Simulation summary

formula & space group & system & theory & remark & calculated minimum direct band gap [eV] & measured \\
\hline
BN & F-43m & - & DFT (LDA) & - & 8.839 & BN (hexagonal layered, P63/mmc): smallest direct gap = 6.36 eV (film, 300 K, photocurrent excitation spectroscopy) \\
wurtzite CdS & P63mc & - & HSE06@PBE & - & 2.136 & band gap = 2.4 eV (bulk) \\
cubic ordered Na₀.₂₅Li₁.₇₅O & P4̄3m, no. 215 & +3% shear deformation between [110] and [001] & PBE+D4 & - & 4.361 & - \\
tetragonal ordered Sn₀.₂₅Si₀.₇₅ & P4̄m2, no. 115 & under uniaxial strain of +2.25% in the [110] direction & HSE06@PBE & - & 0.921 & - \\
tetragonal sodium magnesium arsenide NaMgAs & P4/nmm, no. 129 & -0.75% (001) biaxial strain & optB86b-vdW & - & 1.087 & - \\
tetragonal RbNaHI & P4mm, no. 99 & +2% strain along [001], no Poisson relaxation & HSE06@PBE & - & 4.582 & - \\
orthorhombic AlB₇N₈ & Imm2, no. 44 & - & DFT (LDA) & - & 2.735 & - \\
rhombohedral scandium zinc indium oxide ScZnInO₄ & R3m, no. 160 & - & rev-vdW-DF2 & - & 1.691 & - \\
rhombohedral lead mercury selenide PbHgSe₂ & R3̄m, no. 166 & pressure: 1 GPa & LAK & doubtful: the gap is so narrow that the bands may be crossed or inverted & 1.122 & - \\
MgZn3O4 & Amm2 & - & PW91 & - & 1.355 & MgZn3O4 (alloy, P63mc): band gap = 3.83 eV (film, optical absorption) \\
matlockite-type BaFCl & P4/nmm & +0.8% biaxial strain in the (001) plane & DFT-PBE & - & 5.478 & - \\
trigonal GeScSb₃Te₇ & P3m1, no. 156 & - & DFT (LDA) & - & 0.428 & - \\
monoclinic lanthanum yttrium oxide La₄Y₂O₉ & C2/m, no. 12 & pressure: 15 GPa & HSE06@PBE & - & 5.641 & - \\
YNbO2Se2 & P-4m2 & on the lattice of YNbO2S2 & DFT-HSE06 & - & 0.619 & - \\
tetragonal titanium tin sulfide TiSnS₄ & I4̄m2, no. 119 & pressure: 4.5 GPa & AM05 & - & 0.406 & - \\
GeBi₂SeTe₃ & - & 2D slab & DFT-HSE06 & - & 1.270 & - \\
rhombohedral dialuminum triselenide & R3̄c, no. 167 & lattice fixed to that of Al₂S₃ & GW (G₀W₀@PBE) & - & 2.895 & unstrained Al2Se3 (wurtzite, P63mc): band gap = 3.1 eV (298 K) \\
cubic indium mononitride & - & - & DFT-HSE06 & - & 0.444 & band gap = 0.61 eV (zincblende, direct) \\
BaTiO3 & Amm2 & +1.5% uniaxial strain along [001] & DFT-PBEsol & - & 2.630 & unstrained BaTiO3 (tetragonal, P4mm): smallest direct gap = 3.05 eV (single crystal, 298 K, from k^2 extrapolation, optical absorption edge) \\
trigonal SiSSe & P3m1, no. 156 & lattice fixed to that of GeSSe & PBE0 & - & 2.877 & - \\
SnGeSb4Te8 & R-3m & - & DFT (LDA) & doubtful: the gap is so narrow that the bands may be crossed or inverted & 0.132 & - \\
rhombohedral In₂CS & R3m, no. 160 & - & DFT-HSE06 & - & 0.542 & - \\
tin cadmium oxide SnCdO₂ & - & 2D slab & DFT-PBEsol & - & 2.589 & - \\
hexagonal ordered W₀.₇₅Mo₀.₂₅S₂ & P6̄m2, no. 187 & +3.6% shear deformation between [0001] and [112̄0] & GFN1-xTB (tight binding) & doubtful: it relaxed to a cell whose proportions differ from the given one's by over 8% & 1.087 & W0.75Mo0.25S2 (alloy, P63/mmc): band gap = 2.27 eV (1 layer, 300 K, scanning tunnelling spectroscopy) \\
MgVAsO6 & Cm & at 3 GPa & DFT-PBEsol & - & 2.019 & - \\
cubic barium dichloride & Fm3̄m, no. 225 & under uniaxial strain of +1.5% in the [001] direction & GW (G₀W₀@PBE) & - & 7.922 & - \\
3R-MoSSe & - & pressure: 3 GPa & DFT (LDA) & - & 1.798 & - \\
Na2SrSnO4 & P-6m2 & -1.6% uniaxial strain along [0001] & GW (G₀W₀@PBE) & - & 2.563 & - \\
B1 strontium monoxide & - & pressure: 2 GPa & TPSS & - & 3.520 & SrO (NaCl type, Fm-3m) at ambient pressure: smallest direct gap = 5.79 eV (single crystal, 2 K, direct gap at X point) \\
rhombohedral aluminum gallium nitride Al₅Ga₂N₇ & R3m, no. 160 & - & DFT (LDA) & - & 3.067 & - \\
c-hafnium(IV) oxide & - & - & DFT-r2SCAN & - & 4.358 & HfO2 (phase not stated): smallest direct gap = 5.9 eV \\
orthorhombic lanthanum bismuth aluminum oxide LaBiAl₂O₆ & Imm2, no. 44 & - & DFT-PBE & - & 3.379 & - \\